BaCu₂SiS₃Se (P1); r2SCAN; direction-averaged hole mass m_h (harmonic mean): 0.902 m_e
Ni₄Zn₃Al (I4/mmm); HSE03 (remark: without LO-TO splitting); ω_max(Γ): 323 cm-1
Rb₄I₃BrF₄ (Amm2); PBEsol; mean high-frequency relative permittivity: 3.054; orientationally averaged refractive index in the long-wavelength limit: 1.748
La₂GaAl₂Ge (P6̄m2), -0.5% (0001) biaxial strain; r2SCAN (remark: without LO-TO splitting); ω_max(Γ): 355 cm-1
MgHg₂Zn₂Se₅ (I4̄m2); LDA; direction-averaged hole mass m_h (harmonic mean): 0.090 m_e
Bi₂SbAsSe₂Te₄ (Pm); TASK; electron band mass: 0.20 m_e
V₂CO (R3m); WC; calculated bandgap: 0.00 eV
Nb2CuCS2 (P3m1), at 7.5 GPa; PBEsol+DMFT; long-time d-shell moment in the paramagnet (maximum over sites): 0.056 μ_B; max. d-shell μ_inst: 1.673 μ_B; m*/m_band: 1.059
ordered PbSe₀.₅S₀.₅ (C2/m); HSE06; calculated bandgap: 0.82 eV; vs experiment: PbSe0.5S0.5 (alloy, Fm-3m): band gap 0.33 eV (300 K)
LuTaO₄ (P2/c), uniaxial strain ∥ [010]: +0.8%; r2SCAN; wavenumber of the lowest-lying optical phonon at the Brillouin zone centre (negative if imaginary): 87.37 cm-1
NbW₂Mo₉ (Immm), +1.5% (010) biaxial strain; HSE06; density of states within about 0.4 eV of the Fermi energy: 0.432 states/eV per atom; mean biaxial stress (tension positive): 6.660 GPa
BaLi2HfSe3S (Cm); r2SCAN; static dielectric constant: 9.7